thallium arsenic selenide [R3m, No. 160]; vdW-DF3-opt2; formation energy: -0.29 eV/atom
barite-type lead sulfate; revPBE+D3 (remark: D3 may have made this false); formation energy: -1.46 eV/atom [measured: formation enthalpy -919.94 kJ/mol (anglesite, 298 K)]
half-Heusler MnPtSn; DFT (PBEsol); formation energy: -0.23 eV/atom
sodium trititanate [P21/m, No. 11]; r²SCAN+D3; formation energy: -3.04 eV/atom [measured: formation enthalpy -3489.5 kJ/mol (298 K)]
Cd12Ge17B8O58 [P-4, No. 81]; r²SCAN0; formation energy: -1.93 eV/atom
Na2CdGe2S6 [Cc, No. 9]; r²SCAN0; formation energy: -0.86 eV/atom
uranium tetraboride [P4/mbm, No. 127]; revPBE+D3; formation energy: -0.53 eV/atom [measured: formation enthalpy -245.7 kJ/mol (298 K)]
Fe2BP3O12 [P63/m, No. 176]; vdW-DF-cx; formation energy: -2.02 eV/atom
inverse spinel nickel ferrite [Imma, No. 74]; HSEsol; formation energy: -1.74 eV/atom [measured: NiFe2O4 (alloy, Fd-3m): formation enthalpy -1071 kJ/mol (298.15 K, assessed experimental thermochemistry)]
pyrochlore yttrium dititanate; optB86b-vdW; formation energy: -3.56 eV/atom [measured: formation enthalpy -3870 kJ/mol, or -3.65 eV/atom (powder, 298.15 K, oxide melt solution calorimetry)]
thorium oxytelluride [P4/nmm, No. 129]; SCAN; formation energy: -2.83 eV/atom
CeNiC2 [Amm2, No. 38]; HSE06 hybrid DFT; formation energy: -0.33 eV/atom
B19 TiPd [Pmma]; HSE06+D3; formation energy: -0.61 eV/atom
spinel CdSc2S4; DFT (PBE); formation energy: -1.58 eV/atom
barium sulfate [Pnma, No. 62]; SCAN; formation energy: -2.49 eV/atom [measured: formation enthalpy -1473 kJ/mol (barite, 298 K)]
gold(III) chloride [P21/c, No. 14]; BEEF-vdW, with its ensemble's spread; formation energy: -0.39 eV/atom [measured: formation enthalpy -28.1 kcal/mol (298 K)]
LuCd4O(BO3)3 [Cm, No. 8]; DFT (PBE); formation energy: -2.00 eV/atom
KBOC [R3m, No. 160]; LAK; formation energy: -2.55 eV/atom
PrPt [Pnma]; SCAN; formation energy: -1.33 eV/atom [measured: PrPt (Cmcm): formation enthalpy -206.9 kJ/mol (298 K, high temperature calorimetry)]
TiRh [P4/mmm, No. 123]; vdW-DF2; formation energy: -0.73 eV/atom [measured: TiRh (phase not stated): formation enthalpy -143 kJ/mol (calorimetry at 1400 K, high-temperature mixing calorimetry)]
manganese germanium diarsenide [I-42d, No. 122]; BLYP; formation energy: -0.03 eV/atom
BaNd2Ti3O10 [P21/m]; PBE+D3; formation energy: -3.29 eV/atom
Al2SiO4(OH)2 [Pnma, No. 62]; r2SCAN meta-GGA; formation energy: -2.62 eV/atom
CsTmZnTe3 [Cmcm, No. 63]; vdW-DF3-opt2; formation energy: -1.09 eV/atom
Bi3O4Cl [C2/c]; HSE06+D3; formation energy: -1.25 eV/atom
orthorhombic Ba2SiO4 [Pnma]; r2SCAN meta-GGA; formation energy: -3.27 eV/atom [measured: formation enthalpy -2287.8 kJ/mol (298 K)]
NbAu2 [P6/mmm, No. 191]; vdW-DF2; formation energy: -0.04 eV/atom
Lu5Si3 [P63/mcm, No. 193]; r²SCAN+D4; formation energy: -0.77 eV/atom
SnP2S6 [R3]; vdW-DF3-opt2; formation energy: -0.30 eV/atom
scheelite-type lithium lutetium fluoride; r²SCANh; formation energy: -4.05 eV/atom
Cs2Hg3I8 [Cm, No. 8]; MS2; formation energy: -0.74 eV/atom
La3CuO2S3 [Pnma, No. 62]; rev-vdW-DF2; formation energy: -2.56 eV/atom